Calculated properties

At the WC level, Mg2CdSe2Te (Cmc21) (-1% uniaxial strain along [100]) shows an energy relative to the unstrained cell of 0.347 meV/atom and a uniaxial stress, positive in tension of -0.384 GPa. According to sX-LDA, tetragonal Al₂S₂Se (I4₁md) (with the lattice vectors of Ga₂S₂Se) has a calculated smallest direct gap of 3.578 eV. According to DFT (PBEsol), cubic Cs₂PdH₆ (Fm-3m) has a static dielectric constant of 6.0. According to vdW-DF2, tetragonal ordered AlAs₀.₂₅Sb₀.₇₅ (I-42m) (remark: without LO-TO splitting) has a highest zone-center phonon of 323 cm⁻¹. According to PET-MAD-S 1.6 (machine-learned potential), Cu4Si (I4/m) (+0.75% uniaxial strain along [001]) has an energy relative to the unstrained cell of 0.184 meV/atom and a uniaxial stress, positive in tension of 0.620 GPa. According to vdW-DF-cx, trigonal Zn₃SeTe₂ (P3m1) has a hole mass (harmonic mean over directions) of 0.191 m_e. According to SevenNet-l3i5 (machine-learned potential), Fe2RuAl3 (P4/mmm) has a lowest optical phonon at the zone centre (negative if imaginary) of 120.6 cm⁻¹. At the HSE06+D3 level, γ-gallium selenide (R3m) shows a lattice constant a of 3.761 Å, a lattice constant c of 24.58 Å, a density of 4.920 g/cm³, a mean distance to the nearest neighbour of 2.454 Å, a shortest distance from Ga to its first shell of neighbours of 2.449 Å and a longest distance from Ga to its first shell of neighbours of 2.459 Å. When it is measured, a = 3.755, c = 23.92 Å (3-layer polytype). When GaSe (hexagonal, P63/mmc) is measured, the density is 5.03 g/cm³. At the hybrid DFT (HSE06) level, trigonal Li₂CrO₂ (P-3m1) (remark: not the ground state) shows a formation energy of -1.70 eV per atom. According to DFT (r2SCAN), rhombohedral LaPt₂Sn (R-3m) (with the lattice vectors of LaPt₂Ga) has a density of states within about 0.2 eV of the Fermi level of 0.550 states/eV per atom, a mean Fermi velocity of 6.331 10⁵ m/s, a Drude plasma energy (mean over directions) of 5.821 eV, a Drude plasma energy (in the basal plane) of 6.513 eV, a Drude plasma energy (along c) of 4.099 eV and a resistivity times mean free path, ρλ (mean over directions) of 10.88 10⁻¹⁶ Ω m². According to DFT (PBEsol), tetragonal ZrTiPt (I4mm) has a phonon-limited resistivity at 300 K of 25.8 μΩ cm. At the r²SCAN+rVV10 level, moganite (silica) (C2/c) (-1.5% (100) biaxial strain) shows a volume of 11.8 Å³ per atom. In the lab, unstrained SiO2 (C2/c) shows a volume of 12.67 Å³/atom (298 K, diffraction). At the DFT (LDA) level, hexagonal Zr₄ZnInN₂ (P-6m2) (with the lattice vectors of Ti₄ZnInN₂) shows a density of states within about 0.2 eV of the Fermi level of 0.428 states/eV per atom. According to rev-vdW-DF2, geversite (platinum diantimonide) (-1.5% (001) biaxial strain) has a calculated band gap of 0.00 eV. In the lab, unstrained PtSb2 (Pa-3) shows a band gap of 0.11 eV (10 K). According to PBEsol+SOC, MnCu (P4/mmm) (on the lattice of MnPd) has a density of states within about 0.4 eV of the Fermi level of 0.689 states/eV per atom, a largest spin moment on one atom of 3.598 μB and a largest orbital moment on one atom, in size of 0.015 μB. At the DFT (r2SCAN) level, Co5Pd (P-3m1) (at 5 GPa) shows a lowest optical phonon at the zone centre (negative if imaginary) of 70.10 cm⁻¹. According to DFT (PBEsol), rhombohedral thallium arsenic selenide (Tl₃AsSe₃) (R3m) (1.5 GPa) (remark: doubtful: the gap is so narrow that the bands may be crossed or inverted) has a calculated band gap of 0.04 eV. Experiment gives Tl3AsSe3 (R3m) at ambient pressure a band gap of 1.3 eV. According to PET-OMat-S (machine-learned potential), tetragonal B₃N₂P (I-4m2) has a shear modulus (Hill average) of 208.9 GPa, a Young's modulus (Hill average) of 492.2 GPa, an elastic constant C11 of 513.1 GPa, an elastic constant C12 of 67.25 GPa, an elastic constant C13 of 152.9 GPa and an elastic constant C33 of 531.6 GPa. According to PET-OMat-S (machine-learned potential), orthorhombic Cu₂SnSiO₆ (Pmm2) (applied [100]–[010] shear of +2.25%) (remark: not the ground state) has an energy relative to the unstrained cell of 0.458 meV/atom and a shear stress of 0.471 GPa. At the DFT (PBEsol) level, CuRh2Al4 (Cmmm) shows a calculated band gap of 0.00 eV. According to HSE06+D3, InGa3Te3Se (P3m1) (-1.5% biaxial strain in the (0001) plane) has a calculated smallest direct gap of 1.624 eV, an energy relative to the unstrained cell of 4.302 meV/atom and a mean in-plane stress, positive in tension of -1.421 GPa. At the hybrid DFT (HSE06) level, orthorhombic HfIn₅ (Cmmm) shows a formation energy of -0.01 eV per atom. At the DFT (PBEsol) level, InCu2Sn4 (R-3m) (-2% biaxial strain in the (11-20) plane) (remark: without LO-TO splitting) shows a highest zone-center phonon of 169 cm⁻¹. At the DFT (PBEsol) level, MgCuInTe3 (Cm) shows an electron effective mass of 0.07 electron masses. At the MS-PBEl level, tetragonal La₂Sc₂Sn₂N (I4/mmm) (with the lattice vectors of La₂Sc₂Ge₂N) shows a density of states within about 0.2 eV of the Fermi level of 0.697 states/eV per atom. At the DFT (r2SCAN) level, rutile GeO2 (P42/mnm) (-1.5% biaxial strain in the (110) plane) shows a strain normal to the (110) plane of 0.519 %. At the hybrid DFT (HSE06) level, RbSr2Ca3 (P4/mmm) (remark: doubtful: it includes the strain energy of another functional's geometry) shows a formation energy of 0.10 eV per atom. According to vdW-DF-C09, tetragonal BaMn₂Sb₂ (I4/mmm) (+3% uniaxial deformation along [100], cell otherwise fixed) (remark: not the ground state) has a density of states within about 0.2 eV of the Fermi level of 0.852 states/eV per atom, a spin polarisation near the Fermi level of -41.29 % and a largest spin moment on one atom of 3.495 μB. Experimentally, unstrained BaMn2Sb2 (tetragonal ThCr2Si2-type, I4/mmm) has an ordered moment of 3.83 μB (single crystal, for Mn, 6 K, single-crystal neutron diffraction). According to hybrid DFT (HSE06), YGaAlAs3 (C2221) has a calculated band gap of 1.73 eV. At the hybrid DFT (HSE06) level, GaAl3BAs5 (R3m) (-0.75% biaxial strain in the (0001) plane) shows a lowest optical phonon at the zone centre (negative if imaginary) of 51.92 cm⁻¹. At the Hartree-Fock level, GaBNP (P3m1) (-1.5% biaxial strain in the (10-10) plane) shows a calculated smallest direct gap of 8.036 eV. According to DFT (PBEsol), tetragonal Ag₂InAlSe₄ (I-4) has a volume of 25.6 Å³ per atom.